Simulation summary

GST-124 [R3m], +2% (0001) biaxial strain / LDA (remark: without LO-TO splitting) / highest-frequency Γ mode without LO–TO splitting: 176 cm^-1 [experiment: GeSb2Te4 (alloy, R-3m): highest zone-centre phonon = 172.5 cm⁻¹ (film, Raman scattering at 633 nm)]
ZrSi2CGe2 [Imm2] / r2SCAN (remark: without LO-TO splitting) / highest-frequency Γ mode without LO–TO splitting: 797 cm^-1
Ga2Al2As3Sb [Cmm2], +3% strain along [010], no Poisson relaxation / r2SCAN (remark: without LO-TO splitting) / highest-frequency Γ mode without LO–TO splitting: 351 cm^-1
Ca4N2ClI [P-6m2], at a pressure of 8 GPa / r2SCAN (remark: without LO-TO splitting) / highest-frequency Γ mode without LO–TO splitting: 542 cm^-1
BeCdHgTe3 [Cm] / PET-OMAD-S+D3(BJ) (machine-learned potential) (remark: without LO-TO splitting) / highest-frequency Γ mode without LO–TO splitting: 463 cm^-1
Sr2HfPtO6 [C2/m] / SevenNet-l3i5 (machine-learned potential) (remark: without LO-TO splitting) / highest-frequency Γ mode without LO–TO splitting: 799 cm^-1
ZnInPS [R3m], with the lattice vectors of ZnGaPS / r2SCAN (remark: without LO-TO splitting) / highest-frequency Γ mode without LO–TO splitting: 408 cm^-1
TiCl4 [I-42m] / r2SCAN+D3(BJ) (remark: without LO-TO splitting) / highest-frequency Γ mode without LO–TO splitting: 484 cm^-1